First-principles data

Formula, Space group, System, expt., Theory, Result
Ba₂Mg₂BiSbH₂, P4mm, superlattice with 1/1 periodicity, -, SOGGA, computed band-gap energy 0.35 eV
CoNiSi, Pnma, -, -, PBEsol, computed band-gap energy 0.00 eV
Li₂SiS₃, Cc, -, -, r²SCAN50, computed band-gap energy 6.78 eV
In2Ga2PN2Sb, P-4, 2 + 2 superlattice, -, r2SCAN, volume 19.2 A^3/atom
ordered GeAs₀.₅P₀.₅, Aem2, superlattice with 4/4 periodicity, -, HSE06, density of electronic states g(E) within roughly 0.4 eV on either side of the Fermi level 0.208 states/eV per atom
ZrGe₂, Fddd, -, ZrGe2 (Cmcm): volume 17.78 Å³/atom (diffraction), PET-OMAD-S (machine-learned potential), volume 17.6 A^3/atom
HfRh₂AsP, P3m1, superlattice with 3/3 periodicity, -, PBEsol, heat of formation -0.83 eV atom⁻¹
ordered Ga₀.₅Al₀.₂₅In₀.₂₅P₀.₂₅As₀.₇₅, Pmm2, superlattice with 2/2 periodicity, -, HSE06, computed band-gap energy 1.33 eV
Cu3Au-type MnNi₃, -, -, "band gap 0 eV (ordered fcc, metallic, no gap)", HSE06, computed band-gap energy 0.00 eV
Li₂Nb₂FeRuPb₂, P4̄m2, superlattice with 1/1 periodicity, -, PBEsol, volume 15.4 A^3/atom
MgGeAs2, I-42d, -, -, SG4, volume 24.5 A^3/atom
Sb₂SSe₂, -, nanosheet, -, r²SCAN+D4, computed band-gap energy 0.79 eV